{"formula": "hexagonal cadmium telluride(10-10) surface", "case": "t_film = 8.1 Å", "xc": "GGA-PBE", "ionization energy [eV]": 5.34, "experimental value": "CdTe (phase not stated): ionisation energy = 5.78 eV (photothreshold)"}
{"formula": "Co3Al8(100) surface", "sg": "C2/m", "case": "t_film = 12.1 Å", "xc": "LDA", "surface energy [J/m2]": 1.12}
{"formula": "ordered Zr0.4Ti0.6", "sg": "Cm", "case": "substitutional tantalum on the titanium site (site 2 of 6), substitution level 1/18", "xc": "GGA-PBEsol", "remark": "doubtful: the average over energy may be far from the value at the Fermi level itself, and can even change the other way", "density of states within about 0.4 eV of the Fermi level [states/eV per atom]": 1.303}
{"formula": "Cd", "sg": "Fm-3m", "xc": "revPBE+D3(BJ)", "volume [Å³/atom]": 21.2, "experimental value": "Cd (P63/mmc): volume = 21.59 Å³/atom (diffraction)"}
{"formula": "Pt6NiPdSi8", "sg": "Cm", "xc": "RPBE", "remark": "doubtful: it includes the strain energy of another functional's geometry", "formation energy [eV/atom]": -0.58}
{"formula": "orthorhombic magnesium silicon nitride(010) surface", "case": "t_film = 9.7 Å", "xc": "LDA", "remark": "doubtful: the k-points may have missed a band edge, or a crossing of bands", "ionization energy [eV]": 5.91}
{"formula": "Hf2MoWO10", "sg": "Cm", "xc": "LAK", "remark": "doubtful: it includes the strain energy of another functional's geometry", "formation energy [eV/atom]": -2.87}
{"formula": "AlInSc2O6", "sg": "R3", "xc": "PW91", "volume [Å³/atom]": 11.4}
{"formula": "NiSBr", "sg": "Pmmn", "case": "sheet, 2 layers", "xc": "optB88-vdW", "cleavage energy [J/m2]": 0.45}
{"formula": "Hf3Zr2S10", "sg": "C2/m", "case": "sheet, 1 layer", "xc": "LDA", "remark": "doubtful: it includes the strain energy of another functional's geometry", "formation energy [eV/atom]": -1.64}
{"formula": "MnZn3", "sg": "P63/mmc", "xc": "GGA-PBE", "lattice constant a [Å]": 5.483, "lattice constant c [Å]": 4.342, "density [g/cm³]": 7.376, "mean distance to the nearest neighbour [Å]": 2.678, "shortest distance between two atoms [Å]": 2.678, "experimental value": "a = 2.75 Å (ε', Ni3Sn type, hcp subcell, metastable quenched phase)"}
{"formula": "monoclinic tungsten diphosphide(100) surface", "case": "t_film = 14.8 Å", "xc": "GGA-PBEsol", "mean distance to the nearest neighbour [Å]": 2.399, "distance between the film's outermost nuclei [Å]": 13.10, "shortest distance between two atoms [Å]": 2.204}